First-principles data

crystal & space group & case & theory & calculated electronic band gap [eV] & experiment \\
\hline
ZrCdAu$_{6}$Se$_{6}$ & R3, No. 146 & - & SCAN & 0.65 & - \\
CdHgZnTe3 & Imm2 & (010) surface, 9.2 Å film & DFT-LDA & 0.96 & - \\
(010) VNbAs$_{4}$ surface & Cm, No. 8 & 10.1 Å thick film & WC & 0.00 & - \\
MgF$_{2}$ & - & (100) film, approx. thickness 9 Å, H instead of the outermost F & HSE06@PBE & 5.67 & - \\
(110) cubic GaP surface & - & 9.7 Å thick film & HSE06@PBE & 1.68 & bulk GaP (F-43m): band gap 2.26 eV (300 K) \\
GeSiN$_{2}$O & P2$_{1}$, No. 4 & - & DFT (PBE) & 3.86 & - \\
ordered CsPbBr$_{0.5}$Cl$_{2.5}$ & I4/mmm, No. 139 & - & HSE06@PBE & 2.48 & - \\
C & Fd-3m, No. 227 & - & GW (G0W0@PBEsol) & 5.44 & band gap 5.4 eV (diamond, 300 K) \\
WNbSe$_{4}$ & Cm, No. 8 & sheet, N = 2 layers & r2SCAN+SOC & 0.00 & - \\
(100) ordered PbS$_{0.5}$Se$_{0.5}$ surface & P4/nmm, No. 129 & 6.4 Å thick film & DFT (PBEsol) & 0.53 & bulk PbS0.5Se0.5 (alloy, Fm-3m): band gap 0.33 eV (300 K) \\
Tl8C4Te2SeS & R3m & - & DFT (PBEsol) & 0.00 & - \\
(001) anatase-type ZrO$_{2}$ surface & - & 13.5 Å thick film & HSE06@PBE & 5.06 & ZrO2 (phase not stated): band gap 5.8 eV (gate oxide) \\
ordered Cd$_{0.5}$Mg$_{0.5}$Cl$_{2}$ & C2/m, No. 12 & sheet, N = 2 layers & PBEsol+D3(BJ) & 4.16 & - \\
ZnHgSSe & P3m1 & - & HSE06 hybrid DFT & 1.15 & - \\
CoSn2 & I4/mcm & (101) surface, 10.2 Å film & r2SCAN meta-GGA & 0.00 & - \\
SnTi$_{3}$O$_{8}$ & R-3, No. 148 & - & HSE06 hybrid DFT & 3.13 & - \\
TaScC$_{2}$ & R-3m, No. 166 & - & DFT (PBE) & 0.00 & - \\
WNbO$_{4}$ & Cmmm, No. 65 & - & DFT (PBE) & 0.00 & - \\
(110) InMnNi$_{2}$ surface & Fm-3m, No. 225 & 6.4 Å thick film & DFT (PBEsol) & 0.00 & - \\
PtCu2Al2 & C2/m & - & r2SCAN meta-GGA & 0.00 & - \\
(11-20) ferroelectric TaLiO$_{3}$ surface & R3c, No. 161 & 7.7 Å thick film & PBE0@PBE & 5.64 & bulk TaLiO3 (R3c): band gap 4.71 eV (UV absorption edge) \\
Ga3AlAs2PSb & Pm & - & HSE06@PBE & 1.07 & - \\
zinc blende AlAs & F-43m, No. 216 & - & B3PW91 & 2.80 & band gap 2.16 eV (298 K) \\
(100) orthorhombic PbCl$_{2}$ surface & - & 7.5 Å thick film & WC & 2.74 & bulk PbCl2 (orthorhombic, Pnma): band gap 4.88 eV (298 K) \\
TiSiO$_{4}$ & Cmmm, No. 65 & - & HSE06 hybrid DFT & 2.67 & - \\
ordered Sn$_{0.75}$Ge$_{0.25}$ & P3m1, No. 156 & - & r2SCAN meta-GGA & 0.00 & - \\
(100) ordered Sn$_{0.5}$Si$_{0.5}$O$_{2}$ surface & P-42$_{1}$m, No. 113 & 4.5 Å thick film & PBE0@PBE & 5.30 & - \\
(11-20) HfSiC$_{2}$ surface & R3m, No. 160 & 6.6 Å thick film & HSE06@PBE & 1.57 & - \\
rutile HfO2 & P42/mnm & - & DFT (PBE) & 3.86 & HfO2 (phase not stated): band gap 5.8 eV \\
W3Ge2Si4 & Fmm2 & (100) surface, 6.9 Å film & optB86b-vdW & 0.00 & - \\
(10-10) AlTaTiC surface & P-3m1, No. 164 & 10.7 Å thick film & DFT (PBE) & 0.00 & - \\
(001) CaGe surface & Cmcm, No. 63 & 7.9 Å thick film & DFT-LDA & 0.00 & - \\